| Crystal | Space group | Method | Remark | Result | experimental value |
|---|---|---|---|---|---|
| Ta₄Hf₂N₃(100) surface | P4₂/mnm | r²SCAN | - | E_surf 2.4 J/m² | - |
| Im-3m Mo(110) on Cmcm ZrSi2(010) | - | r²SCAN+rVV10 | - | W_sep 5.27 J/m²; shortest interatomic distance across the interface 2.55 angstrom; Φ(Mo) − Φ(ZrSi₂) -0.626 eV | - |
| I4/mmm Pt2Si(112) on P42/mnm SnO2(100) | - | r²SCAN+rVV10 | this method failed a lab check: work of separation | W_sep 1.43 J/m² | - |
| Bi₂Te₂Se (0001) (R3̄m) grown on Bi₂Se₃ (0001) (R3̄m) | - | r²SCAN+rVV10 with HSE06 band edges | - | valence band step from Bi₂Se₃ to Bi₂Te₂Se 0.435 eV; conduction band step from Bi₂Se₃ to Bi₂Te₂Se 0.510 eV | - |
| Fm-3m Na2Te(110) on I4/mmm KAgO(110) | - | r²SCAN+rVV10 | - | W_sep 0.411 J/m²; shortest interatomic distance across the interface 2.44 angstrom; interface dipole potential step ΔV 1.68 eV | - |
| Ba₂ZrO₄ (001) (I4/mmm) on top of ZrOS (100) (P2₁3) | - | r²SCAN+rVV10 | - | W_sep 1.94 J/m²; shortest interatomic distance across the interface 2.02 angstrom; interface dipole potential step ΔV -2.49 eV | - |
| Cmcm CaSO4(100) on Pnma Ca2GeO4(101) | - | r²SCAN+rVV10 with HSE06 band edges | - | valence band step from Ca₂GeO₄ to CaSO₄ -1.24 eV; conduction band step from Ca₂GeO₄ to CaSO₄ 1.53 eV | - |
| LaRu₂ (100) (Fd3̄m) on top of CaS (100) (Fm3̄m) | - | r²SCAN+rVV10 | - | shortest interatomic distance across the interface 2.37 angstrom; interface dipole potential step ΔV 0.809 eV | - |
| AuCu3-type YIn3 | Pm-3m | r²SCAN | - | calculated energy gap 0.0 eV | band gap 0 eV (a metal, no gap) |
| AlZr₃O | Pm3̄m | r²SCAN | - | enthalpy of formation -1.3 eV/atom | - |
| BaO (100) (Fm3̄m) grown on Ca₃WO₆ (101̄) (P2₁/c) | - | r²SCAN+rVV10 with HSE06 band edges | - | valence band step from Ca₃WO₆ to BaO 1.27 eV; conduction band step from Ca₃WO₆ to BaO -0.127 eV | - |
| Au (111) (Fm3̄m)/NaI (100) (Fm3̄m) interface, lattice match 2 | - | r²SCAN+rVV10 with HSE06 band edges | this method failed a lab check: a barrier's change between two metals on one substrate | Schottky barrier Φn 2.65 eV; Schottky barrier Φp 1.82 eV | - |
| GaSb/In₀.₃₁₂₅Al₀.₆₈₇₅As heterostructure grown on In₀.₅₄Al₀.₄₆As(001) | - | HSE06 + SOC | - | conduction band step from GaSb to In₀.₃₁₂₅Al₀.₆₈₇₅As -0.106 eV; valence band step from In₀.₃₁₂₅Al₀.₆₈₇₅As to GaSb 1.15 eV; calculated Eg(GaSb) 0.653 eV; calculated Eg(In₀.₃₁₂₅Al₀.₆₈₇₅As) 1.69 eV | - |
| Al (110) (Fm3̄m) on top of NaHF₂ (011̄2) (R3̄m) | - | r²SCAN+rVV10 | this method failed a lab check: work of separation | W_sep 0.297 J/m² | - |
| Mg (0001) (P6₃/mmc) on top of PtGe (011) (Pnma) | - | r²SCAN+rVV10 | - | W_sep 1.74 J/m²; shortest interatomic distance across the interface 2.56 angstrom; Φ(Mg) − Φ(PtGe) -1.03 eV | - |
| ScB₁₂ (100) (Fm3̄m)/4H SiC (112̄0) interface | - | r²SCAN+rVV10 with HSE06 band edges | this method failed a lab check: a barrier's change between two metals on one substrate | Schottky barrier Φn 1.63 eV; Schottky barrier Φp 1.51 eV | - |
| ZnTe (110) (F4̄3m) on top of CuInTe₂ (110) (I4̄2d) | - | r²SCAN+rVV10 | - | W_sep 0.882 J/m²; shortest interatomic distance across the interface 2.56 angstrom; interface dipole potential step ΔV 0.00174 eV | - |
| Ta₂C (101̄0) (P3̄m1) on top of CdO (100) (Fm3̄m) | - | r²SCAN+rVV10 | - | shortest interatomic distance across the interface 2.00 angstrom; interface dipole potential step ΔV 0.251 eV | - |
| Ga₃Nb₄Lu₂C₃ | Cmcm | r²SCAN | - | magnetization M 0.0 Bohr magnetons per atom | - |
| BaHI (001) (P4/nmm) on top of AlAs (110) (F4̄3m) | - | r²SCAN+rVV10 | - | W_sep 0.166 J/m²; shortest interatomic distance across the interface 3.62 angstrom; interface dipole potential step ΔV -0.110 eV | - |
| CaS (100) (Fm3̄m) on top of LaScO₃ (001) (Pnma) | - | r²SCAN+rVV10 | - | W_sep 0.868 J/m²; shortest interatomic distance across the interface 2.29 angstrom; interface dipole potential step ΔV -0.00281 eV | - |
| P63/mmc Ti(10-10) on P-4m2 HgCdTe2(001) [zincblende (100)] | - | r²SCAN+rVV10 | this method failed a lab check: work of separation | W_sep 2.37 J/m² | - |
| Ta₂InBiY₂O₁₂ | P2/c | GGA-PBEsol | - | bulk elastic modulus 119 GPa | - |
| MgV3O4 | C2/m | r²SCAN | - | maximum local moment m_max 2.09 μB; net magnetization 0.00 T; energetic preference for ferromagnetism over the lowest-lying alternative ordering -389 meV per magnetic atom | - |